Ag1 Na3 S4 Se4 Y4 (space group Cm) was studied in derived from HSE06, and from the study of doping limits (r²SCAN, against HSE06's band edges), where its separation of the n-type and p-type Fermi-level pinning energies equals 0.52 eV. Within PBEsol, CsNaCa2Re2O10 (space group P4/nmm) is found to have a calculated energy band gap of 1.88 eV. magnesium fluoride (space group P-3m1) was studied in r²SCAN+rVV10, where its cell volume per atom equals 11.6 Å³/atom. When MgF2 (P42/mnm) is measured, the volume is 10.73 Å³/atom (diffraction). CaCo2B2 (space group Fddd) was studied in r2SCAN, where its net spin moment equals 0.00 μB per atom. murdochite (PbCu6O8) was studied in r²SCAN+U, where its bulk modulus equals 140 GPa. Within G0W0 with spin-orbit coupling, S5 Sc4 Te1 (space group C2) is found to have a calculated energy band gap of 2.21 eV. Within r2SCAN, the (110) surface of Th4Mg3Si2 (space group Amm2) is found to have a vacuum work function of 3.48 eV. Within r²SCAN+rVV10, Br6 Cs1 K3 Mg1 (space group R-3c) is found to have a theoretical density of 3.37 g cm⁻³, a formation energy ΔEcp relative to the most competing phases of 41 meV/atom and a cohesive energy (E_coh) of 3.20 eV per atom.